{"formula": "orthorhombic perovskite PrRuO3", "xc": "r2SCAN", "remark": "4f levels left out", "calculated bandgap [eV]": 0.24}
{"formula": "PrGeSi", "sg": "Imma", "xc": "r2SCAN", "E_form [eV/atom]": -0.65}
{"formula": "silver zinc indium telluride AgZnInTe3", "sg": "Cm", "case": "(51-2) surface plane", "xc": "r2SCAN", "surface energy γ [J m⁻²]": 0.29}
{"formula": "YNb2Al4", "sg": "I4/mmm", "case": "(101) surface", "xc": "r2SCAN", "surface energy γ [J m⁻²]": 1.85}
{"formula": "half-Heusler TiNiSb(111) surface", "xc": "r2SCAN+rVV10", "surface energy γ [J m⁻²]": 1.40}
{"formula": "MgTi2O5", "sg": "Cmcm", "measured": "linear thermal expansion coefficient = 15.64 10⁻⁶/K (pseudobrookite, along c, 298 to 873 K, in situ neutron powder diffraction)", "xc": "a learned potential, quasi-harmonic to first order, on a structure that the potential relaxed and DFT didn't", "MLIP-predicted c-axis CTE at 300 K [ppm/K]": 10.1}
{"formula": "BaSbO2Cl", "sg": "Cmcm", "xc": "r2SCANh", "calculated lowest direct bandgap [eV]": 3.98, "calculated Eg^SOC [eV]": 3.96, "density ρ [g/cm³]": 5.18, "energy relative to competing phases [meV/atom]": -43}
{"formula": "intermetallic YMg2In3", "sg": "Cmmm", "xc": "r2SCAN", "density ρ [g/cm³]": 5.66, "energy relative to competing phases [meV/atom]": 15, "cohesive energy (E_coh) [eV/atom]": 2.83, "density of states at the Fermi energy [per eV per atom]": 0.38}
{"formula": "platinum selenide Pt2Se3", "sg": "Pmmn", "xc": "optB86b-vdW", "density ρ [g/cm³]": 8.88, "energy relative to competing phases [meV/atom]": 171, "density of states at the Fermi energy [per eV per atom]": 0.20}
{"formula": "TiCuSiAs", "sg": "P4/nmm", "case": "gap: HSE06, wavelength: 365, period: 100, width: 30, height: 150", "xc": "PBEsol, with independent particles", "thin-film refractive index (n) at λ = 365 nm": 3.06, "extinction coefficient κ of the film at a wavelength of 365 nm": 2.83}
{"formula": "intermetallic HfBe2", "sg": "P6/mmm", "xc": "PBEsol", "cell volume per atom [Å^3/atom]": 12.8}
{"formula": "Mg3Hg2Se5", "sg": "I-4m2", "xc": "AMSET without the carriers' screening of phonons (r2SCAN's bands fitted to HSE06's, with spin-orbit coupling)", "relative contribution of polar optical phonons to hole scattering in the pure crystal at 600 K [%]": 95, "p-type power factor anisotropy at 600 K (AMSET, best-axis peak over worst-axis value at the same doping)": 17.5, "doping-optimised p-type AMSET power factor along the most favourable axis at 600 K [μW/(cm K²)]": 9.3, "p-type conductivity at p = 10¹⁹ cm⁻³ and 600 K (AMSET) [S/cm]": 6, "hole mobility at p = 10¹⁹ cm⁻³ and 600 K (AMSET) [cm²/Vs]": 4}
{"formula": "MgSnAsP", "sg": "Cc", "case": "temperature: 300", "xc": "r2SCAN+rVV10", "lattice contribution to the thermal conductivity at 300 K, maximized over direction (Boltzmann equation, r2SCAN functional) [W/(m K)]": 14.74, "isotopically pure average lattice thermal conductivity at 300 K (r2SCAN, BTE) [W/(m K)]": 13.15, "four-phonon scattering fraction for heat-carrying modes at 300 K from the Boltzmann transport equation with r2SCAN [%]": 9.2, "thermal-conductivity-weighted median phonon mean free path at 300 K from r2SCAN BTE calculations [nm]": 194.8, "lattice thermal conductivity along the a axis at 300 K from the Boltzmann transport equation with r2SCAN [W/(m K)]": 12.21, "κ_lat,b (300 K, BTE, r2SCAN) [W/(m K)]": 11.42}
{"formula": "Cu2VO3(AsO4)", "sg": "Cc", "case": "temperature: 300", "xc": "r2SCAN+U", "remark": "without scattering by spins", "largest principal value of the r2SCAN+U BTE lattice thermal conductivity tensor at 300 K [W/(m K)]": 1.43, "κl,avg (300 K, isotopically pure, BTE, r²SCAN+U) [W/(m K)]": 1.14, "lattice thermal conductivity along the a axis at 300 K from the Boltzmann transport equation with r2SCAN+U [W/(m K)]": 0.81, "b-axis κL at 300 K from the phonon BTE with r2SCAN+U [W/(m K)]": 1.32, "phonon thermal conductivity in the c direction at 300 K from the BTE with r2SCAN+U force constants [W/(m K)]": 1.43}
{"formula": "intermetallic TbCdSn", "sg": "P63/mmc", "xc": "r2SCAN", "cell volume per atom [Å^3/atom]": 25.6}
{"formula": "SrMg2Ga2N4", "sg": "P4/m", "case": "(120) surface", "xc": "r2SCAN", "ionization potential (IP) [eV]": 3.02}
{"formula": "Li4Ag4Cd3", "sg": "Immm", "xc": "r2SCAN", "G [GPa]": 21, "E [GPa]": 55}
{"formula": "intermetallic MgNbPd6", "sg": "P4/mmm", "xc": "r2SCAN", "intermediate principal plasma energy normalized to the largest": 1, "α_sol (flat surface) [%]": 39, "daylight transmittance at a film thickness of 10 nm [%]": 12, "localised surface plasmon Q factor (−ε1/ε2) for 633 nm light": 0.00, "reflectivity at 633 nm [%]": 63, "reflectance difference between polarizations at 633 nm [points]": 2}
{"formula": "tin oxide SnO", "sg": "Cmcm", "xc": "r2SCAN+rVV10", "net magnetic moment μ [μB per atom]": 0.00}
{"formula": "strontium samarium aluminum oxide SrSm2Al2O7", "sg": "I4/mmm", "xc": "r2SCAN0", "remark": "4f levels left out", "calculated lowest direct bandgap [eV]": 6.51, "calculated Eg^SOC [eV]": 6.15}
{"formula": "Al5As3Se2S", "sg": "Pmm2", "case": "carriers: both", "xc": "full matrix elements in PBEsol, on HSE06's bands", "mobility of electrons from a full-matrix-element calculation [cm²/Vs]": 170, "μh from full matrix elements [cm²/Vs]": 81}
{"formula": "gold vanadium oxide Au3V2O8", "sg": "P-1", "xc": "r2SCAN+U", "remark": "the magnetic order is undecided", "net magnetic moment μ [μB per atom]": 0.07}
{"formula": "InGaO3 II(21-30) surface", "xc": "r2SCAN+rVV10", "surface energy γ [J m⁻²]": 1.58}
{"formula": "gallium chromium telluride GaCr4Te8", "sg": "F-43m", "xc": "r2SCAN", "absorption length at 30.4 nm (TDDFT) [nm]": 74.4, "absorption length at 58.4 nm (TDDFT) [nm]": 28.9, "TD-DFT reflectivity R at λ = 30.4 nm [%]": 0.04, "TD-DFT reflectivity R at λ = 58.4 nm [%]": 4.3}
{"formula": "barium tin antimonide BaSnSb2", "sg": "Pnma", "case": "(301) surface plane", "xc": "r2SCAN+rVV10", "WF [eV]": 3.71}
{"formula": "Ti3GeO8", "sg": "C222", "xc": "HSE06", "net magnetic moment μ [μB per atom]": 0.00}
{"formula": "AgAl3As2Te2", "sg": "P-4m2", "xc": "HSEsol", "net magnetic moment μ [μB per atom]": 0.00}
{"formula": "scandium nickel silicide ScNi2Si2", "sg": "I4/mmm", "xc": "G0W0@r2SCAN", "τe at 2 eV (G₀W₀) [fs]": 7.8, "G₀W₀ IMFP for 2 eV electrons [nm]": 3.2, "G₀W₀ IMFP for 5 eV electrons [nm]": 1.0, "quasihole lifetime at 2 eV from one-shot GW [fs]": 3.9, "hot-hole inelastic mean free path λh at 2 eV from one-shot GW [nm]": 0.6}
{"formula": "nickel palladium telluride NiPdTe", "sg": "Pnma", "xc": "r2SCAN", "compression modulus [GPa]": 130}
{"formula": "palladium boride Pd3B", "sg": "Pnma", "xc": "r2SCAN", "compression modulus [GPa]": 192}
{"formula": "intermetallic NbMnPd6", "sg": "P4/mmm", "xc": "r2SCAN", "maximum magnetic moment on an individual atom [Bohr magnetons]": 4.23, "magnetization [T]": 0.00, "absolute DOS spin polarization at EF [%]": 0.00, "energy of the lowest non-ferromagnetic order relative to the ferromagnetic state [meV per magnetic atom]": -28}
{"formula": "intermetallic LiSc2Mg8", "sg": "I4/mmm", "xc": "r2SCAN", "remark": "the magnetic order is undecided", "maximum magnetic moment on an individual atom [Bohr magnetons]": 0.42, "magnetization [T]": 0.07, "absolute DOS spin polarization at EF [%]": 16, "energy of the lowest non-ferromagnetic order relative to the ferromagnetic state [meV per magnetic atom]": 0.0}